Calculated properties

Within DFT-r2SCAN, BaZrO₃ (space group I4/mcm, No. 140) is found to have a calculated least direct gap of 3.74 eV. Experimentally, BaZrO3 (cubic perovskite, Pm-3m) has a smallest direct gap of 4.89 eV (UV-visible transmittance). Within r2SCAN+SOC, mobile holes (h⁺) in BaTaO₂N (space group P4/mmm, No. 123) (remark: The undoped crystal's own electrons and holes change the coefficient by 10 μV/K or more up to 10¹⁹ per cm³ at 900 K, and the second set's often at heavier doping and lower temperature too. Those values hang on the gap, and on giving electrons and holes the same relaxation time. r2SCAN usually makes a gap too narrow. HSE06 gives these bands a gap of 1.43 eV) is found to have a Seebeck coefficient at 600 K (doping 1e+18 per cm³) of 570 μV/K, a Seebeck coefficient at 600 K (doping 1e+19 per cm³) of 384 μV/K, a Seebeck coefficient at 600 K (doping 1e+20 per cm³) of 224 μV/K and a Seebeck coefficient at 600 K (doping 1e+21 per cm³) of 134 μV/K. Within r2SCAN+SOC, conduction-band electrons in Cu₂ZnSnS₄ (space group I4̄, No. 82) (remark: The undoped crystal's own electrons and holes change the coefficient by 10 μV/K or more up to 10¹⁸ per cm³ at 600 K and up to 10¹⁹ at 900 K, and the second set's often at heavier doping and lower temperature too. Those values hang on the gap, and on giving electrons and holes the same relaxation time. r2SCAN usually makes a gap too narrow. HSE06 gives these bands a gap of 1.32 eV) is found to have a Seebeck coefficient at 900 K (doping 1e+18 per cm³) of -197 μV/K, a Seebeck coefficient at 900 K (doping 1e+19 per cm³) of -224 μV/K and a Seebeck coefficient at 900 K (doping 1e+20 per cm³) of -137 μV/K. Mobile holes (h⁺) in AgAuTeSe₃ (space group P2₁/m, No. 11) was studied in HSE06+SOC, where its Seebeck coefficient at 600 K (doping 1e+18 per cm³) equals 127 μV/K, its Seebeck coefficient at 600 K (doping 1e+19 per cm³) equals 290 μV/K, its Seebeck coefficient at 600 K (doping 1e+20 per cm³) equals 139 μV/K and its Seebeck coefficient at 600 K (doping 1e+21 per cm³) equals 52 μV/K.